Calculated properties

Task: estimate the rev-vdW-DF2 result for rutile NiF2 [P42/mnm].
Answer: bulk modulus K 116 GPa
In the lab, it shows a bulk modulus of 120.71 GPa (rutile, 300 K, adiabatic, Hill average from single-crystal elastic constants, ultrasonic pulse).

Q: What does BLYP give for monoclinic BiMnO3 [No. 15]?
A: The E_form is -1.4 eV/atom.

Task: estimate the revPBE result for Ba1 Ho2 O5 Zn1 [No. 62].
Answer: average volume per atom 14 Å^3/atom
As measured, it has a volume of 13.85 Å³/atom (diffraction).

Q: What does vdW-DF-cx give for Hg1 S8 Sb4 [No. 15]?
A: The E_form is -0.3 eV/atom.